Simulation summary

GGA-PBEsol run on rock-salt rubidium fluoride finished: volume per atom = 22.1 Å³ per atom; vs expt.: volume 22.43 Å³/atom (diffraction)
rev-vdW-DF2 run on Cu2ZnSnSTeSe2 (space group P1, no. 1) finished: volume per atom = 24.5 Å³ per atom
CHGNet 0.3.0 (machine-learned potential) run on vacancy-ordered double perovskite cesium hexachlorostannate finished: volume per atom = 35.1 Å³ per atom; vs expt.: volume 30.78 Å³/atom (diffraction)
PET-MAD-S 1.6 (machine-learned potential) run on ordered In0.8Al0.2P0.2As0.8 (space group R3m, no. 160) finished: volume per atom = 26.7 Å³ per atom
revPBE run on CaMg3F8 (space group Pm-3m, no. 221) finished: volume per atom = 11.9 Å³ per atom
GGA-PBEsol run on MoPt2-type VNi2 finished: volume per atom = 11.0 Å³ per atom; vs expt.: volume 11.57 Å³/atom (diffraction)
WC run on bct indium finished: volume per atom = 25.6 Å³ per atom; vs expt.: volume 26.02 Å³/atom (diffraction)
PET-OMAD-S+D3(BJ) (machine-learned potential) run on Cs2AgVO4 (space group Cmc2_1, no. 36) finished: volume per atom = 19.0 Å³ per atom
r²SCAN run on ordered Al0.25In0.25Ga0.5Sb (space group P-42m, no. 111) finished: volume per atom = 30.5 Å³ per atom
GGA-PBE run on MgCd2SeTe2 (space group P3m1, no. 156) finished: volume per atom = 33.1 Å³ per atom
PBE+D3(BJ) run on ordered Al0.75In0.25N (space group P3m1, no. 156) finished: volume per atom = 11.7 Å³ per atom
PET-OMAD-S (machine-learned potential) run on dibarium nitride (space group R-3m, no. 166) finished: volume per atom = 34.7 Å³ per atom; vs expt.: volume 35.03 Å³/atom (293 K, diffraction)
PET-MAD-S 1.6 (machine-learned potential) run on ordered Mg0.375Cd0.125Zn0.5Se (space group P3m1, no. 156) finished: volume per atom = 24.8 Å³ per atom
MACE-MPA-0 (machine-learned potential) run on ordered Sn0.5Ge0.5Te0.25Se0.75 (space group Cm, no. 8) finished: volume per atom = 27.3 Å³ per atom
rigid-ion Morse (force field) run on Sr4Al6O13 (space group I-43m, no. 217) finished: volume per atom = 16.2 Å³ per atom
Stillinger-Weber (force field) run on ordered CdSe0.5Te0.5 (space group Cm, no. 8) finished: volume per atom = 30.7 Å³ per atom